{"formula": "InGa4AlP6 (indium gallium aluminum phosphide)", "sg": "P3m1, no. 156", "case": "gallium-site titanium (Ti_Ga) (site 1 of 4), 1 out of 12", "xc": "PBE0", "remark": "doubtful", "calculated widest gap near the Fermi level [eV]": 1.780, "calculated gap between filled and empty levels [eV]": 1.780}
{"formula": "In5GaSe6 (indium gallium selenide)", "sg": "Cm, no. 8", "case": "freestanding sheet, 2L", "xc": "DFT-LDA", "calculated smallest direct gap [eV]": 1.033}
{"formula": "palladium aluminate", "sg": "Fd-3m, no. 227", "xc": "GGA-PBEsol", "density [g/cm³]": 5.215, "mean distance to the nearest neighbour [Å]": 1.947, "lattice constant a [Å]": 8.299, "mean distance from Pd to its 4 nearest neighbours [Å]": 2.081}
{"formula": "HfO12Si3Ti2", "sg": "P1, no. 1", "xc": "GGA-PBEsol", "remark": "doubtful", "electron effective mass [electron masses]": 7.32}
{"formula": "Al4Zr2C5", "sg": "R-3m", "case": "neutral C vacancy (next to 5 Al), 33-atom cell, from the pure elements", "xc": "BLYP", "remark": "doubtful: it includes the strain energy of another functional's geometry", "formation energy [eV]": 0.81}
{"formula": "V-Pt-Ni compound VPtNi", "sg": "Imm2, no. 44", "case": "(010) surface, film thickness 3.7 Å", "xc": "GGA-PBEsol", "density of states within about 0.2 eV of the Fermi level [states/eV per atom]": 2.188}
{"formula": "MgBi2O6", "sg": "P42/mnm", "case": "(100) surface, 9.7 Å film", "xc": "r2SCAN0", "ionization energy [eV]": 9.60}
{"formula": "TiHfCN", "sg": "R3m", "case": "neutral Hf vacancy, 28-atom cell", "xc": "r2SCAN meta-GGA", "mean outward shift of the defect site's first shell of neighbours [Å]": 0.099, "largest shift of a host atom [Å]": 0.120}
{"formula": "TiAl2", "sg": "I41/amd", "xc": "SCAN", "density of states within about 0.4 eV of the Fermi level [states/eV per atom]": 0.430}
{"formula": "rock-salt magnesium oxide", "xc": "PBE+D3", "longitudinal speed of sound in a polycrystal [km/s]": 9.611, "transverse speed of sound in a polycrystal [km/s]": 6.057, "elastic Debye temperature [K]": 934.9, "expt.": "longitudinal speed of sound = 9.696 km/s (rock salt, 293 K, Hill average of single-crystal constants, resonance), transverse speed of sound = 6.05 km/s (Voigt-Reuss-Hill average of measured elastic constants), Debye temperature = 950 K (calorimetric, from low-temperature heat capacity)"}
{"formula": "KInS2", "sg": "R-3m", "xc": "r2SCAN meta-GGA", "formation energy [eV per atom]": -1.13}
{"formula": "indium bismuthide(100) surface", "sg": "P4/nmm, no. 129", "case": "film thickness 14.7 Å", "xc": "GGA-PBE", "remark": "doubtful", "density of states within about 0.2 eV of the Fermi level [states/eV per atom]": 0.501}
{"formula": "iron tetraboride(010) surface", "sg": "Pnnm, no. 58", "case": "film thickness 5.3 Å", "xc": "DFT-LDA", "remark": "doubtful", "density of states within about 0.2 eV of the Fermi level [states/eV per atom]": 0.483}
{"formula": "Ni-Cu-Al compound NiCu2Al3", "sg": "P-3m1, no. 164", "case": "(10-10) surface, film thickness 7.1 Å", "xc": "GGA-PBE", "work function [eV]": 4.36}
{"formula": "MgSSnTe(11-20) surface", "sg": "R3m, no. 160", "case": "film thickness 10.1 Å", "xc": "DFT-LDA", "calculated smallest direct gap [eV]": 0.558}
{"formula": "molybdenum phosphide(10-10) surface", "sg": "P63/mmc, no. 194", "case": "film thickness 11.1 Å", "xc": "GGA-PBEsol", "surface energy [J/m²]": 1.68}
{"formula": "Nb6AsP5", "sg": "Cm", "case": "Ti substituting for Nb (site 4 of 6), 1 in 18", "xc": "PET-OMat-S (machine-learned potential)", "substitution energy [eV]": -0.31}
{"formula": "Ba2TiMnO6 (barium titanium manganese oxide)", "sg": "Fm-3m, no. 225", "case": "barium-site sodium (Na_Ba), 1 out of 8", "xc": "WC", "remark": "not the ground state; doubtful: it includes the strain energy of another functional's geometry", "substitution energy [eV]": 4.52}
{"formula": "anti-CdI2-type tantalum hemicarbide", "case": "carbon-site nitrogen (N_C), 1 out of 9", "xc": "GGA-PBEsol", "density of states within about 0.4 eV of the Fermi level [states/eV per atom]": 0.283}
{"formula": "BInP2(11-20) surface", "sg": "P3m1, no. 156", "case": "film thickness 3.7 Å", "xc": "PBE+D3(BJ)", "electron affinity [eV]": 4.35}
{"formula": "Al2GeO7Si", "sg": "Cm, no. 8", "case": "silicon-site antimony (Sb_Si), 1 out of 4", "xc": "r2SCAN meta-GGA", "lattice constant a [Å]": 6.352, "lattice constant b [Å]": 7.906, "lattice constant c [Å]": 4.969, "mean distance from the doped site to its 4 nearest neighbours [Å]": 1.934, "change in volume per atom [%]": 1.536}
{"formula": "Y2TaNbO8", "sg": "P1", "case": "N substituting for O (site 3 of 8), 1 in 16", "xc": "GGA-PBEsol", "net spin moment of the cell [μB]": 1, "largest spin moment on one atom [μB]": 0.467}
{"formula": "Br2ClTl3", "sg": "P-6m2, no. 187", "case": "neutral hydrogen interstitial (H_i), -2.4% biaxial strain in the (0001) plane of the ordered structure, 24-atom supercell", "xc": "GGA-PBE", "remark": "doubtful: the moment doesn't fit the electron count, so bands are partly filled on this k-mesh", "calculated widest gap near the Fermi level [eV]": 1.795, "calculated gap between filled and empty levels [eV]": 0.000}
{"formula": "ordered Zr0.5Ti0.5N", "sg": "P-6m2, no. 187", "case": "zirconium-site tantalum (Ta_Zr), 11.1% Ta substitution", "xc": "r2SCAN meta-GGA", "density of states within about 0.4 eV of the Fermi level [states/eV per atom]": 0.324}